lautarite Ca(IO3)2: calculated and measured properties

Density. Calculations give 4.56 g/cm³ with r2SCAN. Experiment gives 4.59 g/cm³ (lautarite, single crystal, natural crystal), 4.519 g/cm³ (monoclinic, 288 K), 4.48 g/cm³ (lautarite, calculated from X-ray cell) and 4.52 g/cm³ (monoclinic, 298 K).

Formation energy. Calculations give -1.118 eV/atom with r2SCAN. Experiment gives -1002.5 kJ/mol, or -1.1545 eV/atom (formation enthalpy, single crystal, 298 K), -239.6 kcal/mol, or -1.154 eV/atom (formation enthalpy, 298 K) and -1008 kJ/mol, or -1.161 eV/atom (formation enthalpy, monoclinic).

Volume. Calculations give 15.78 Å³/atom with r2SCAN. In the lab it is 15.66 Å³/atom (diffraction).